Simulation summary

When CrTiN₂ (P4/mmm, #123) is calculated with SevenNet-0 (machine-learned potential), the lowest optical-branch frequency at the BZ center (negative for an imaginary mode) is 91.59 cm-1.
When the (11-20) surface of beta-NaS (P63/mmc) (8.9 Å film) is calculated with r2SCAN, the CBM depth below vacuum is 2.4 eV.
When Sc₂Ge₂Se₅ (P-3m1, #164) is calculated with LDA, the bulk modulus B_0 is 45 GPa.
When a (010)-oriented surface of RhRu₃ (Pmmn, #59) (4.3 Å film) is calculated with PBEsol, the DOS within ~0.2 eV of E_F is 1.726 states/eV per atom.
When SnZrS₄ (P2/m, #10) is calculated with r2SCAN+D3(BJ), the atomic volume is 23 Å3/atom.
We ran optB88-vdW on a (11-20)-oriented surface of Si₂CGe (P6₃mc, #186) (3.4 Å film) and found that its CBM depth below vacuum is 4.4 eV.
We ran LDA on a (11-20)-oriented surface of CuNi₂ (P-3m1, #164) (3.8 Å film) and found that its DOS within ~0.2 eV of E_F is 1.682 states/eV per atom, its spin polarization near the Fermi level is -75.07 % and its maximum local spin moment is 0.709 μB.
When InAl4P2As3 (R3m) is calculated with PET-MAD-S 1.6 (machine-learned potential), the formation energy per atom is -0.6 eV per atom.
Measurements on SnO2 (P42/mnm) find an electron affinity of 4.9 eV. When the (0001) surface of SnO2 (P3221) (8.5 Å film) is calculated with PBE, the CBM depth below vacuum is 5.8 eV.
When a (010)-oriented surface of AgCuS (silver copper sulfide) (Cmcm, #63) (13.4 Å film) is calculated with PBEsol, the specific surface energy is 0.4 J m-2.
Measurements on TiH2 (Fm-3m) find a formation enthalpy of -0.4987 eV/atom (powder, experimental value quoted from a compilation). When fluorite-type titanium dihydride is calculated with PET-MAD-S 1.6 (machine-learned potential), the formation energy per atom is -0.5 eV per atom.
Experimentally, PdBr2 (P21/c) has a formation enthalpy of -104.2 kJ/mol (298 K). We ran r2SCAN on PdBr₂ (palladium bromide) (R-3m, #166) (remark: doubtful: it includes the strain energy of another functional's geometry) and found that its formation energy per atom is -0.3 eV per atom.
When a (001) surface slab of PtCo (about 9 Å thick ({10-10} on the underlying hexagonal axes), with Fe for the outermost Pt) is calculated with PBE, the calculated VBM–CBM gap is 0.0 eV.
We ran PBEsol on Bi2AlRuO6 (R-3) (remark: doubtful) and found that its DOS within ~0.4 eV of E_F is 0.354 states/eV per atom and its spin polarization near the Fermi level is -63.72 %.
We ran PET-OMat-S (machine-learned potential) on Sn₂Si₅C (P-42m, #111) and found that its atomic volume is 21 Å3/atom.
We ran LAK on Hf2TiZrS8 (P2/m) (remark: doubtful) and found that its electron band mass is 0.73 m_e.